| formula | symmetry | system | functional | result | observed |
|---|---|---|---|---|---|
| rhombohedral Ni3 O6 Te1 | R3, rhombohedral | - | PBE+U | lattice constant a 5.166 angstrom; c-axis length 13.94 angstrom | a = 5.11, c = 13.74 Å (trigonal (rhombohedral lattice), corundum-related, 300 K, hexagonal setting, X-ray diffraction) |
| orthorhombic Hf1 O8 Si1 Ti2 | Pmmm, orthorhombic | at 2.5 GPa | r2SCAN meta-GGA | lattice constant a 2.953 angstrom; b-axis length 6.438 angstrom; c-axis length 6.484 angstrom; crystal density 5.796 g cm⁻³; average distance from each atom to its closest neighbor 1.897 angstrom; shortest center-to-vertex distance in the Ti coordination polyhedron 1.894 angstrom | - |
| Ag2GaAlS4 | I-4 | +2.4% biaxial strain in the (001) plane | DFT (PBEsol) | lattice constant a 5.776 angstrom; c-axis length 10.09 angstrom; crystal density 4.347 g cm⁻³; average distance from each atom to its closest neighbor 2.338 angstrom; shortest center-to-vertex distance in the Ag coordination polyhedron 2.528 angstrom; d$_{max}$ from Ag to its first coordination shell 2.532 angstrom | - |
| monoclinic scandium indium nitride Sc$_{5}$InN$_{6}$ | P2/m, monoclinic | +1% uniaxial strain along [010] | DFT (PBE) | lattice constant a 5.562 angstrom; b-axis length 3.255 angstrom; c-axis length 7.861 angstrom; crystal density 4.943 g cm⁻³; average distance from each atom to its closest neighbor 2.249 angstrom; shortest center-to-vertex distance in the N coordination polyhedron 2.213 angstrom | - |
| trigonal tungsten molybdenum vanadium sulfide WMo$_{2}$VS$_{8}$ | P3m1, trigonal | - | PBE+D3(BJ) | lattice constant a 3.148 angstrom; c-axis length 23.91 angstrom; crystal density 5.530 g cm⁻³; average distance from each atom to its closest neighbor 2.386 angstrom; shortest center-to-vertex distance in the W coordination polyhedron 2.405 angstrom; d$_{max}$ from W to its first coordination shell 2.406 angstrom | - |
| GaP | R-3m | - | DFT (PBEsol) | lattice constant a 3.830 angstrom; c-axis length 19.07 angstrom; crystal density 4.141 g cm⁻³; average distance from each atom to its closest neighbor 2.287 angstrom; shortest center-to-vertex distance in the P coordination polyhedron 2.205 angstrom; d$_{max}$ from P to its first coordination shell 2.369 angstrom | GaP (zincblende, F-43m): density 4.14 g/cm³ (300 K) |
| tetragonal gallium antimonide GaSb | I$\bar{4}$m2, tetragonal | - | r2SCAN meta-GGA | lattice constant a 5.465 angstrom; c-axis length 3.135 angstrom; crystal density 6.792 g cm⁻³; average distance from each atom to its closest neighbor 2.843 angstrom | GaSb (zincblende, F-43m): density 5.614 g/cm³ |
| tetragonal lithium strontium tantalum oxide Li$_{2}$SrTa$_{2}$O$_{7}$ | I4/mmm, tetragonal | - | DFT (PBE) | lattice constant a 3.978 angstrom; c-axis length 18.49 angstrom; crystal density 6.529 g cm⁻³; average distance from each atom to its closest neighbor 2.051 angstrom; shortest center-to-vertex distance in the O coordination polyhedron 1.895 angstrom; d$_{max}$ from O to its first coordination shell 2.115 angstrom | a = 3.95, c = 18.2 Å (diffraction) |
| barium monoferrite (BaFe$_{2}$S$_{4}$) | I4/m, tetragonal | +0.8% biaxial strain in the (001) plane | r2SCAN meta-GGA | lattice constant a 7.802 angstrom; c-axis length 5.332 angstrom; crystal density 3.861 g cm⁻³; average distance from each atom to its closest neighbor 2.377 angstrom; shortest center-to-vertex distance in the Ba coordination polyhedron 3.326 angstrom; d$_{max}$ from Ba to its first coordination shell 4.122 angstrom | unstrained BaFe2S4 (β, I4/m): a = 7.678, c = 5.292 Å |
| orthorhombic copper cadmium silicide CuCdSi | Fmmm, orthorhombic | - | DFT (PBEsol) | lattice constant a 5.039 angstrom; b-axis length 8.203 angstrom; c-axis length 9.151 angstrom; crystal density 7.166 g cm⁻³; average distance from each atom to its closest neighbor 2.595 angstrom | - |
| monoclinic tantalum tungsten silicide Ta$_{3}$WSi$_{2}$ | C2, monoclinic | - | DFT (PBE) | lattice constant a 7.956 angstrom; b-axis length 6.128 angstrom; c-axis length 7.947 angstrom; crystal density 13.66 g cm⁻³; average distance from each atom to its closest neighbor 2.578 angstrom; conventional-cell β 100.9 ° | - |
| orthorhombic ordered Zr$_{0.25}$Ti$_{0.75}$O$_{2}$ | C222, orthorhombic | -1.2% biaxial strain in the (100) plane | DFT (PBEsol) | lattice constant a 5.480 angstrom; b-axis length 9.775 angstrom; c-axis length 5.349 angstrom; crystal density 4.205 g cm⁻³; average distance from each atom to its closest neighbor 1.937 angstrom; shortest center-to-vertex distance in the O coordination polyhedron 1.906 angstrom | - |
| monoclinic Hf5 N5 O2 | C2/m, monoclinic | - | DFT (PBE) | lattice constant a 10.41 angstrom; b-axis length 3.069 angstrom; c-axis length 9.116 angstrom; crystal density 11.77 g cm⁻³; average distance from each atom to its closest neighbor 2.173 angstrom; conventional-cell β 105.5 ° | - |
| Bi2Se | P-3m1 | +0.5% biaxial strain in the (0001) plane | r2SCAN+D3(BJ) | lattice constant a 4.221 angstrom; c-axis length 24.13 angstrom; crystal density 8.866 g cm⁻³; average distance from each atom to its closest neighbor 3.004 angstrom; shortest center-to-vertex distance in the Bi coordination polyhedron 2.939 angstrom; d$_{max}$ from Bi to its first coordination shell 3.426 angstrom | - |
| monoclinic magnesium zinc oxide MgZn$_{2}$O$_{3}$ | Cm, monoclinic | - | DFT (PBE) | lattice constant a 11.94 angstrom; b-axis length 3.297 angstrom; c-axis length 7.747 angstrom; crystal density 4.561 g cm⁻³; average distance from each atom to its closest neighbor 1.994 angstrom; conventional-cell β 104.2 ° | - |
| Ga3Al3N5P | P3m1 | -0.5% uniaxial strain along [1-100] | DFT (PBE) | lattice constant a 3.255 angstrom; c-axis length 16.21 angstrom; crystal density 4.354 g cm⁻³; average distance from each atom to its closest neighbor 1.973 angstrom; shortest center-to-vertex distance in the P coordination polyhedron 2.225 angstrom; d$_{max}$ from P to its first coordination shell 2.387 angstrom | - |
| Ge1 O3 Ti1 | - | 2D slab | DFT (PBEsol) | lattice constant a 4.980 angstrom; average distance from each atom to its closest neighbor 1.916 angstrom; geometric thickness (center to center of the outermost atoms) 4.054 angstrom | - |
| orthorhombic C1 Hf1 N2 Ti2 | Immm, orthorhombic | -0.8% biaxial strain in the (100) plane | DFT (PBEsol) | lattice constant a 3.080 angstrom; b-axis length 4.355 angstrom; c-axis length 9.097 angstrom; crystal density 8.552 g cm⁻³; average distance from each atom to its closest neighbor 2.152 angstrom; shortest center-to-vertex distance in the N coordination polyhedron 2.152 angstrom | - |
| tetragonal Ge1 Si11 | P$\bar{4}$m2, tetragonal | +1.2% biaxial strain in the (001) plane | DFT (PBE) | lattice constant a 3.929 angstrom; c-axis length 16.31 angstrom; crystal density 2.516 g cm⁻³; average distance from each atom to its closest neighbor 2.385 angstrom; shortest center-to-vertex distance in the Si coordination polyhedron 2.380 angstrom; d$_{max}$ from Si to its first coordination shell 2.418 angstrom | - |
| cubic Tm-Co-Ga-Al compound Tm$_{4}$CoGa$_{6}$Al$_{6}$ | Im$\bar{3}$m, cubic | - | DFT (PBE) | lattice constant a 8.520 angstrom | - |
| hexagonal Al1 B1 N2 | P$\bar{6}$m2, hexagonal | - | rev-vdW-DF2 | lattice constant a 2.874 angstrom; c-axis length 7.421 angstrom; crystal density 2.059 g cm⁻³; average distance from each atom to its closest neighbor 1.659 angstrom | - |
| monoclinic Mo3 S6 Te2 V1 | Pm, monoclinic | - | r2SCAN+D3(BJ) | lattice constant a 5.951 angstrom; b-axis length 3.220 angstrom; c-axis length 12.66 angstrom; crystal density 5.478 g cm⁻³; average distance from each atom to its closest neighbor 2.436 angstrom; conventional-cell β 100.8 ° | - |
| tetragonal potassium magnesium hydride K$_{2}$MgH$_{4}$ | I4/mmm, tetragonal | +1.2% biaxial strain in the (001) plane | DFT (PBEsol) | lattice constant a 4.039 angstrom; c-axis length 13.34 angstrom; crystal density 1.626 g cm⁻³; average distance from each atom to its closest neighbor 2.220 angstrom; shortest center-to-vertex distance in the H coordination polyhedron 1.990 angstrom; d$_{max}$ from H to its first coordination shell 2.020 angstrom | unstrained K2MgH4 (I4/mmm): a = 4.036, c = 13.592 Å (diffraction) |
| hexagonal ordered W$_{0.375}$Mo$_{0.625}$N | P$\bar{6}$m2, hexagonal | - | r2SCAN meta-GGA | lattice constant a 2.847 angstrom; c-axis length 22.99 angstrom; crystal density 11.77 g cm⁻³; average distance from each atom to its closest neighbor 2.159 angstrom; shortest center-to-vertex distance in the W coordination polyhedron 2.139 angstrom; d$_{max}$ from W to its first coordination shell 2.260 angstrom | - |